ordered Hf0.5Zr0.5S2 [P21/m]; DFT (PBE) (remark: without LO-TO splitting); maximum zone-center phonon frequency (no LO-TO splitting) 344 cm^-1
cubic CsPbF3 [Pm-3m], -1.5% biaxial strain in the (001) plane; PBE+D3 (remark: doubtful; without LO-TO splitting); maximum zone-center phonon frequency (no LO-TO splitting) 213 cm^-1
O3 Sc1 Y1 [R32]; DFT (PBE) (remark: without LO-TO splitting); maximum zone-center phonon frequency (no LO-TO splitting) 589 cm^-1
Y4InN5 [R-3m]; MACE-MPA-0 (machine-learned potential) (remark: without LO-TO splitting); maximum zone-center phonon frequency (no LO-TO splitting) 536 cm^-1
PtS2 [P-3m1]; DFT (LDA) (remark: without LO-TO splitting); maximum zone-center phonon frequency (no LO-TO splitting) 338 cm^-1; vs measured: PtS2 (P-3m1): highest zone-centre phonon = 343 cm⁻¹ (film, Raman)
hcp Mg [P63/mmc], +2.25% uniaxial strain along [11-20], other dimensions held; EAM (force field) (remark: without LO-TO splitting); maximum zone-center phonon frequency (no LO-TO splitting) 314 cm^-1; vs measured: unstrained Mg (hcp, P63/mmc): highest zone-centre phonon = 7.23 THz (290 K, Γ3+ mode, from force-constant fit to measured phonon data)
LaAsO3 [P21/m]; DFT (PBE) (remark: without LO-TO splitting); maximum zone-center phonon frequency (no LO-TO splitting) 699 cm^-1
Co6 Ta1 W1 [P4/mmm]; DFT (PBEsol) (remark: without LO-TO splitting); maximum zone-center phonon frequency (no LO-TO splitting) 281 cm^-1
Cd3 N1 Zn1 [Pm-3m]; DFT (PBE) (remark: without LO-TO splitting); maximum zone-center phonon frequency (no LO-TO splitting) 346 cm^-1
N6 W5 [P63/mcm]; MACE-MPA-0 (machine-learned potential) (remark: without LO-TO splitting); maximum zone-center phonon frequency (no LO-TO splitting) 462 cm^-1
ordered Ba0.5Sr0.5WO4 [I-4]; DFT (LDA) (remark: without LO-TO splitting); maximum zone-center phonon frequency (no LO-TO splitting) 935 cm^-1
Al1 N2 Y1 [P4/mmm]; DFT (PBEsol) (remark: without LO-TO splitting); maximum zone-center phonon frequency (no LO-TO splitting) 610 cm^-1